Formula & Symmetry & Case & Theory & Remark & Result & expt. \\
\hline
Ag$_3$Cd$_2$BiO$_6$ & #12 & (010) facet, 15.2 Å slab & DFT (PBEsol) & - & surface energy 0.55 J m-2 & - \\
InNbO3 & - & neutral In-on-Nb antisite in a sheet, 30-atom cell & HISS & - & computed largest eigenvalue gap in the neighborhood of the Fermi level 1.755 eV; computed electronic gap between occupied and empty levels 0.111 eV; cell spin magnetic moment 2 μB & - \\
Pd$_2$B & #58 & $\mathrm{Cd_{Pd}}$ defect, 1/16 substitution & r2SCAN meta-GGA & - & length of lattice vector a 4.628 Å; cell parameter along the b axis 5.288 Å; c lattice constant 3.172 Å; average distance from the dopant site to its 3 nearest neighbors 2.408 Å; per-atom volume change ΔV/V$_0$ 1.918 % & - \\
HfFeP & #62 & $\mathrm{As_{P}}$ defect, 1/8 substitution & optB86b-vdW & - & density of electronic states g(E) within roughly 0.4 eV on either side of the Fermi level 0.686 states/eV per atom & - \\
distrontium diphosphate & #12 & - & r2SCAN meta-GGA & - & atomic volume 14.7 Å3/atom & Sr2P2O7 (Pna21): volume = 14.42 Å³/atom (diffraction) \\
Zr$_6$CoAs$_2$ & #157 & neutral $\mathrm{V_{As}}$ defect, 27 atoms per supercell, pure elements as reference & r2SCAN meta-GGA & - & formation energy 4.94 eV & - \\
In4Al2P3As3 & Pmm2 & Sn substituting for P (site 2 of 3), 1 in 6 & DFT-LDA & doubtful: it includes the strain energy of another functional's geometry & substitution energy 1.85 eV & - \\
InPS$_2$Se$_2$ & #5 & (100) facet, 14.7 Å slab & r2SCAN-L & - & computed energy gap 1.78 eV & - \\